Formula	Space group	Case	expt.	Theory	Remark	Result
Al2AsSb	No. 122	-	-	HSE06	-	formation enthalpy -0.44 eV/atom
LaTiBiO6	No. 149	-	-	optB88-vdW	-	calculated band gap Eg 1.77 eV
CuIn2	No. 129	-	-	mBEEF	-	calculated band gap Eg 0.00 eV
TaAl2	No. 129	-	-	LDA	-	density of states N(E) averaged over approximately EF ± 0.2 eV 0.843 states/eV per atom
Hg3Cd5S5Se3	No. 156	-	-	PBEsol	-	bulk elastic modulus 57 GPa
HfTi2	No. 191	constrained to the HfZr2 lattice	-	PBEsol	-	lowest zone-center optical phonon frequency (negative if imaginary) 68.16 cm^-1; phonon-limited in-plane resistivity ρab at room temperature 89.28 micro-ohm cm; phonon contribution to the c-axis resistivity at room temperature 102.7 micro-ohm cm; electron-phonon coupling constant λ 0.495; electron mean free path at room temperature 2.755 nm
MgRhZn	Imma	-	-	LDA	-	formation enthalpy -0.41 eV/atom
tetragonal Heusler Rh2FeSb	-	-	Rh2FeSb (phase not stated): saturation moment per atom 0.7 μB (77 K, in 7 kOe)	TASK	-	net spin moment 0.95 Bohr magnetons per atom
Ti2Si	No. 129	-	-	PET-OMat-S (machine-learned potential)	-	total energy with respect to the P-62m structure 38.98 meV per atom
InGa5Sb6	No. 146	-	-	PBEsol	without LO-TO splitting	top zone-centre optical mode 217 cm^-1
beta-K2SO4-type Ba2SiO4	-	-	formation enthalpy -2287.8 kJ/mol, or -3.3874 eV/atom (298 K)	LDA	doubtful: it includes the strain energy of another functional's geometry	formation enthalpy -3.38 eV/atom
8H-ZnS	-	pressurized to 12 GPa	ZnS (8-layer polytype, P63mc) at ambient pressure: volume 19.71 Å³/atom (diffraction)	optPBE-vdW	-	volume 17.9 Å^3/atom
Sc2ZnAl3	No. 166	-	-	r²SCAN	-	lowest zone-center optical phonon frequency (negative if imaginary) 126.6 cm^-1
C3IN	No. 11	pressurized to 3 GPa	-	r2SCAN+D3(BJ)	-	volume 17.4 Å^3/atom
HfPdAgSi2	No. 119	-	-	HSE06	-	formation enthalpy -0.46 eV/atom
ScInS2	P63/mmc	-	-	PBEsol	-	bulk elastic modulus 54 GPa
CaClI	No. 12	ε_[001] = -1.5%, uniaxial	-	HSE06+D3	-	calculated lowest direct bandgap 5.383 eV; strain energy per atom 1.210 meV per atom; σ (uniaxial, tension positive) -0.459 GPa
Fr2BaCl4	No. 139	-	-	HISS	-	conduction-band effective mass 0.43 mₑ
ZrMnCoGe	No. 216	-	-	RPA@r2SCAN	-	formation enthalpy -0.28 eV/atom
MgZn4Al2	No. 12	-	-	PET-OMAD-S (machine-learned potential)	without LO-TO splitting	top zone-centre optical mode 456 cm^-1
AgAlTe2O8	C2/m	-	-	r2SCAN50	-	calculated lowest direct bandgap 6.430 eV
LiAgSe	No. 67	-	-	MACE-MPA-0 (machine-learned potential)	-	formation enthalpy -0.67 eV/atom
Ta3In	No. 223	pressurized to 6 GPa	-	PBEsol	-	volume 17.7 Å^3/atom
Hf3S2Se3Te	No. 8	constrained to the Mo3S2Se3Te lattice	-	rVV10	-	density of states N(E) averaged over approximately EF ± 0.2 eV 0.555 states/eV per atom
Mg2Pd3Ga	No. 164	-	-	PET-OMAD-S (machine-learned potential)	-	elastic constant C11 179.0 GPa; elastic constant C12 96.52 GPa; elastic constant C13 69.03 GPa; elastic constant C33 201.5 GPa; elastic constant C44 18.57 GPa
Ta2GaC	No. 160	-	-	rev-vdW-DF2	-	volume 14.2 Å^3/atom
Sr4Cu2N	No. 139	-	-	HSE06	-	density of states N(E) averaged over approximately EF ± 0.2 eV 0.408 states/eV per atom
Sn2ZrS3Te3	No. 156	-	-	r2SCAN+rVV10	-	a-axis length 3.861 Å; unit cell dimension c 19.14 Å; mass density 5.428 g cm⁻³; mean NN distance 2.736 Å
Y2ZnGeN4	No. 82	constrained to the Sc2ZnGeN4 lattice	-	PET-OMAD-S (machine-learned potential)	without LO-TO splitting	top zone-centre optical mode 771 cm^-1
CuAlTe2	R3m	+3% uniaxial strain along [1-100]	-	r2SCAN+D3(BJ)	-	density of states N(E) averaged over approximately EF ± 0.2 eV 0.069 states/eV per atom
SrMg5Pd2	Immm	-	-	PBEsol	-	density of states N(E) averaged over approximately EF ± 0.4 eV 0.478 states/eV per atom
NbTaCo	No. 74	constrained to the NbTaV lattice	-	r2SCAN+rVV10	-	net spin moment 0.51 Bohr magnetons per atom